First-principles data

| Formula | Symmetry | Case | Method | Volume [Å³/atom] | measured |
|---|---|---|---|---|---|
| trigonal Ga2 In2 S3 Se1 | P3m1 | P = 3 GPa | DFT-LDA | 22 | - |
| monoclinic Cd1 Hg2 S4 Zn1 | Cm | - | r2SCAN meta-GGA | 24 | - |
| monoclinic Al1 Cd2 Na1 S1 Se3 | Cm | - | r2SCAN+rVV10 | 26 | - |
| B2 MnRh | - | +0.8% equibiaxial strain in (110) | CHGNet 0.3.0 (machine-learned potential) | 14 | unstrained MnRh (Pm-3m): volume = 14.10 Å³/atom (diffraction) |